Calculations on orthorhombic Tl4AgGaTe4 (I222) with DFT (r2SCAN) yield a volume of 34.8 Å³/atom.
Calculations on Ca4Pb6Si6O21Cl2 (P63/m) with r²SCAN+rVV10 yield a volume of 14.8 Å³/atom. Experiment gives it a volume of 14.97 Å³/atom (diffraction).
With DFT (r2SCAN), we obtain for orthorhombic Pd8Ge (Cmmm) a volume of 15.4 Å³/atom.
With hybrid DFT (HSE06), we obtain for monoclinic Hf4WO11 (C2) a volume of 14.9 Å³/atom.
With r²SCANh, we obtain for rhombohedral Mg4Si3As6Te (R3) a volume of 24.4 Å³/atom.
Calculations on cubic SrPd3O4 (Pm-3n) with DFT (r2SCAN) yield a volume of 12.5 Å³/atom. Experiment gives it a volume of 12.36 Å³/atom (diffraction).
With DFT (r2SCAN), we obtain for rhombohedral LiBaInTe2 (R3m) a volume of 37.3 Å³/atom.
With DFT (r2SCAN), we obtain for antiperovskite Sc3AlC a volume of 18.2 Å³/atom.
With DFT (r2SCAN), we obtain for orthorhombic CdZnO2 (Pmc21) a volume of 13.7 Å³/atom.
With r²SCAN+rVV10, we obtain for orthorhombic CsDySiS4 (P212121) a volume of 26.3 Å³/atom. As measured, CsDySiS4 (P212121) has a volume of 26.71 Å³/atom (diffraction).
Calculations on orthorhombic Ba2Pd2Au (Cmce) with DFT (PBEsol) yield a volume of 25.3 Å³/atom.
Calculations on orthorhombic copper monoxide (CuO) (Pbam) with r²SCAN+U yield a volume of 10.4 Å³/atom. In experiments on CuO (C2/c), the volume is 10.13 Å³/atom (diffraction).